Calculated properties

rutile SnO2 [P42/mnm] (-1.5% biaxial strain in the (001) plane) was studied in PET-MAD-S 1.6 (machine-learned potential), where its energy relative to the unstrained structure equals 5.564 meV per atom and its average of the two in-plane principal stresses (tension taken as positive) equals -5.032 GPa. Within DFT-PBEsol, trigonal AuAg2In [P-3m1] is found to have an elastic stiffness constant C13 of 87.74 GPa, an elastic stiffness constant C33 of 163.7 GPa, an elastic stiffness constant C44 of 30.47 GPa, a Drude plasma energy ħω_p averaged over directions of 8.005 eV, a bare in-plane plasma frequency ωp,ab of 8.300 eV and an intraband plasma frequency ωp (E ∥ c) of 7.380 eV. Within revTPSS, rhombohedral YAg [R-3m] is found to have a DOS near EF (about ±0.4 eV) of 0.831 states/eV per atom. tetragonal MgH2 (under +2.25% shear between [001] and [100]) was studied in WC, where its energy relative to the unstrained structure equals 0.580 meV per atom and its shear stress equals 0.826 GPa. Within revPBE, AlB2-type ScB2 is found to have a volume of 10.2 Å³/atom. In experiments on it, the volume is 10.08 Å³/atom (diffraction). WC-type TaN (+4.5% strain along [0001], no Poisson relaxation) was studied in DFT (LDA), where its calculated band gap Eg equals 0.00 eV. When unstrained TaN (ε, hexagonal, P-62m) is measured, the band gap is 0 eV (a metal, no gap). zinc-blende CdS (+2.25% (110) biaxial strain) was studied in DFT-PBEsol, where its longitudinal sound velocity vl (polycrystalline) equals 4.086 km s⁻¹, its transverse elastic wave velocity in the polycrystal equals 1.965 km s⁻¹ and its Debye temperature derived from elastic moduli equals 224.3 K. As measured, unstrained CdS (P63mc) has a longitudinal speed of sound of 4.25 km/s (single crystal, low temperature, resonant Brillouin scattering). As measured, unstrained CdS (hexagonal, point group 6mm, P63mc) has a transverse speed of sound of 1800 m/s (single crystal, shear mode). As measured, unstrained CdS (wurtzite, P63mc) has a Debye temperature of 219 K (0 K). Within DFT (LDA), rock-salt BaTe is found to have an isotropic shear modulus μ (Hill approximation) of 19.18 GPa, a Young's modulus (Voigt–Reuss–Hill average) of 48.76 GPa, an elastic stiffness constant C11 of 88.26 GPa, an elastic stiffness constant C12 of 9.17 GPa, an elastic stiffness constant C44 of 11.27 GPa and a highest zone-center phonon frequency of the computed cell of 109.3 cm^-1. Within GFN1-xTB (tight binding), cubic Ti [Im-3m] is found to have an energy relative to hcp of 137.8 meV per atom. TaNbC2 [P4/mmm] was studied in DFT-PBEsol, where its volume equals 11.0 Å³/atom. monoclinic NaLi2Co3O6 [C2/m] was studied in DFT-PBEsol, where its isotropic shear modulus μ (Hill approximation) equals 90.88 GPa, its Young's modulus (Voigt–Reuss–Hill average) equals 228.3 GPa, its highest zone-center phonon frequency of the computed cell equals 614.1 cm^-1, its energy of mixing ΔE_mix (reference states: LiCoO2 and NaCoO2, both in space group R-3m) equals 23.14 meV per atom, its ν (Hill average) equals 0.256 and its longitudinal sound velocity vl (polycrystalline) equals 7.386 km s⁻¹. Within PET-MAD-S 1.6 (machine-learned potential), 3C-SiC (+1% (001) biaxial strain) is found to have a volume of 10.5 Å³/atom. Measurements on unstrained SiC (F-43m) find a volume of 10.35 Å³/atom (diffraction). hexagonal Mo2AsB [P-6m2] was studied in PET-OMAD-S (machine-learned potential), where its volume equals 13.3 Å³/atom. Within GW (G₀W₀@PBE), wurtzite ZnO [P6_3mc] is found to have a calculated band gap Eg of 2.04 eV. In experiments on ZnO (P63mc), the band gap is 3.3 eV (adamantine, 300 K). Mo3Ag [Pm-3m] was studied in DFT-r2SCAN, where its intrinsic resistivity at 300 K equals 12.1 μΩ-cm. cubic AuSn3 [Pm-3m] was studied in DFT-PBEsol (remark: doubtful), where its DOS near EF (about ±0.2 eV) equals 0.297 states/eV per atom and its mean Fermi speed equals 11.10 10⁵ m/s. Within DFT-PBEsol, Sr2NBr [R-3m] (remark: without LO-TO splitting) is found to have a highest phonon wavenumber at q = 0 (without LO–TO splitting) of 373 cm^-1. Within DFT-HSE06, zinc-blende BP (-1.5% strain along [110], no Poisson relaxation) is found to have a calculated band gap Eg of 1.99 eV. In the lab, unstrained BP (F-43m) shows a band gap of 2.0 eV (298 K). rock-salt BaSe [Fm-3m] (pressure: 2 GPa) was studied in HSE06@PBE, where its calculated lowest direct bandgap equals 2.832 eV. In experiments on BaSe (NaCl type, Fm-3m) at ambient pressure, the smallest direct gap is 3.66 eV (single crystal, 2 K, direct gap at X point). TiTaNb2 [P4mm] (on the lattice of TiTaW2) was studied in DFT-PBE, where its calculated band gap Eg equals 0.00 eV. rock-salt SrTe [Fm-3m] (at 2 GPa) was studied in GW (G₀W₀@PBE), where its calculated band gap Eg equals 2.58 eV. When SrTe (Fm-3m) at ambient pressure is measured, the smallest direct gap is 3.6 eV (optical spectroscopy). trigonal ZnSiN2 [P3m1] (pressure: 1.5 GPa) was studied in DFT-PBEsol, where its hole effective mass mh* harmonically averaged over directions equals 0.633 m_e. Within DFT-PBEsol, tetragonal NbP [I4_1md] (pressure: 12 GPa) is found to have a bulk modulus K of 252 GPa. Measurements on NbP (I41md) at ambient pressure find a bulk modulus of 207 GPa (synchrotron XRD in a diamond anvil cell). Within DFT-r2SCAN, tetragonal TaZrC2 [I4_1/amd] is found to have a formation energy per atom of -0.93 eV atom⁻¹.